We ran PBEsol on GaAlSb2 in R3m and found that its unit cell dimension a is 4.339 Å, its c is 21.25 Å, its calculated density is 4.892 g/cc and its nearest-neighbor distance averaged over all atoms is 2.652 Å.
We ran PBE on fluorite-type tin dioxide in No. 225 and found that its volume per atom is 12 Å3/atom. When SnO2 (P42/mnm) is measured, the volume is 11.92 Å³/atom (diffraction).
We ran MACE-MPA-0 (machine-learned potential) on monoclinic Ge5Si7 in No. 8 and found that its θD from elastic constants is 417.9 K.
We ran PBE on Ni5Te8 in C2/m and found that its calculated density is 7.678 g/cc, its nearest-neighbor distance averaged over all atoms is 2.605 Å, its unit cell dimension a is 10.70 Å, its unit-cell parameter b is 7.807 Å, its c is 8.652 Å and its conventional-cell β is 128.1 deg.
We ran optB88-vdW on trigonal YAl2Si2 in No. 164 and found that its volume per atom is 20 Å3/atom. When it is measured, the volume is 20.06 Å³/atom (diffraction).
We ran PBEsol+D3 on 1T-tin diselenide (remark: doubtful: the gap is so narrow that the bands may be inverted) and found that its hole effective mass mh* harmonically averaged over directions is 0.467 mₑ.
We ran GFN1-xTB (tight binding) on monoclinic InGa2N3 in No. 8 and found that its volume per atom is 14 Å3/atom.
We ran PBE on rhombohedral Zr2V3N5 in No. 166 (remark: doubtful) and found that its electronic density of states near the Fermi level (within about 0.2 eV) is 0.721 states/eV per atom.
When orthorhombic Ho3CoSi2 in No. 62 is calculated with PBE, the volume per atom is 21 Å3/atom.
We ran rSCAN on fluorite-type nickel disilicide (-1.5% uniaxial strain along [001]) and found that its electronic density of states near the Fermi level (within about 0.2 eV) is 0.270 states/eV per atom and its avg. Fermi velocity vF is 7.116 10⁵ m/s.
When rhombohedral Hf4ZrN5 in No. 166 (+3% biaxial strain in the (010) plane, other dimensions held) is calculated with PBEsol, the electronic density of states near the Fermi level (within about 0.2 eV) is 0.324 states/eV per atom, the energy relative to the unstrained structure is 39.73 meV atom⁻¹ and the average in-plane stress (σxx + σyy)/2 (tensile > 0) is 17.41 GPa.
We ran MACE-MPA-0 (machine-learned potential) on rhombohedral AuAlPCl in No. 160 (remark: doubtful: it includes the strain energy of another functional's geometry) and found that its E_form is -0.3 eV per atom.
We ran PBE on monoclinic Ru2Co2CuAl3 in No. 10 and found that its unit cell dimension a is 5.821 Å, its unit-cell parameter b is 2.953 Å, its c is 6.506 Å, its calculated density is 7.681 g/cc, its nearest-neighbor distance averaged over all atoms is 2.513 Å and its conventional-cell β is 116.1 deg.
We ran PBE+D3(BJ) on tetragonal zirconium silicon telluride in No. 129 and found that its volume per atom is 21 Å3/atom. In experiments on it, the volume is 21.66 Å³/atom (295 K, diffraction).
We ran HSE06 on NaNO3 in R32 (+2.25% shear strain between [1-100] and [0001]) and found that its calculated minimum vertical band gap is 5.367 eV.
When orthorhombic Ni3Ir in No. 25 is calculated with PBEsol, the E_form is 0.1 eV per atom.
We ran SevenNet-0 (machine-learned potential) on rhombohedral In2GaAlO6 in No. 146 (+2.4% biaxial strain in the (0001) plane) and found that its volume per atom is 11 Å3/atom.
When trigonal Ti2V3MoN6 in No. 156 (at 15 GPa) is calculated with vdW-DF-cx, the electronic density of states near the Fermi level (within about 0.4 eV) is 0.620 states/eV per atom.
We ran revPBE on rhombohedral BaFe2TiO6 in No. 146 and found that its magnetic moment per atom is 0.0 μ_B/atom.
We ran PBE+D3(BJ) on AgInI4 in P-3m1 and found that its electronic density of states near the Fermi level (within about 0.4 eV) is 0.769 states/eV per atom.
We ran HSE06 on monoclinic ScMnSe3 in No. 12 and found that its maximum atom-resolved spin moment is 4.074 Bohr magnetons.
When trigonal MnZnSe2 in No. 164 is calculated with PBE, the magnetic moment per atom is 1.2 μ_B/atom.
We ran r²SCAN+rVV10 on trigonal ZrSn4S8Se2 in No. 156 and found that its hole effective mass mh* harmonically averaged over directions is 0.604 mₑ.
We ran LDA on CuPt-ordered GaAlAs2 in R3m (+3% uniaxial strain along [1-100]) and found that its energy relative to the unstrained structure is 7.110 meV atom⁻¹ and its stress along the uniaxial loading direction (positive for tension) is 3.421 GPa.
When InCu3O2 in R-3m (+1.6% biaxial strain in the (0001) plane) is calculated with PBEsol, the relative change in the (0001) interplanar spacing is -1.942 %.
We ran LDA+SOC on trigonal selenium (+0.5% biaxial strain in the (0001) plane) and found that its calculated minimum vertical band gap is 0.840 eV. In the lab, unstrained Se (P3221) shows a smallest direct gap of 1.95 eV (at an unstated temperature).
We ran PET-OMAD-S (machine-learned potential) on vanadium aluminum carbide MAX phase (-1% biaxial strain in the (0001) plane) and found that its energy relative to the unstrained structure is 2.526 meV atom⁻¹ and its average in-plane stress (σxx + σyy)/2 (tensile > 0) is -3.534 GPa.
We ran SevenNet-l3i5 (machine-learned potential) on rhombohedral Co3PtGeSi3 in No. 146 and found that its E_form is -0.5 eV per atom.
We ran rSCAN on a sheet of GaTe and found that its valence band maximum below the vacuum level is 5.6 eV.
We ran r2SCAN on Ta3VN4O4 in Cm (-1.5% uniaxial strain along [010]) and found that its distance from Ta to its farthest first-shell neighbor is 2.289 Å and its avg. transverse strain εT is 0.442 %.
When W2Rh3Co3 in Amm2 is calculated with SevenNet-l3i5 (machine-learned potential), the lowest zone-center optical phonon frequency (negative if imaginary) is -37.89 1/cm.
We ran PET-OMAD-S (machine-learned potential) on Mg2CdPI2Cl in P4/mmm (+1% uniaxial strain along [001]) and found that its energy relative to the unstrained structure is 0.666 meV atom⁻¹ and its stress along the uniaxial loading direction (positive for tension) is 0.815 GPa.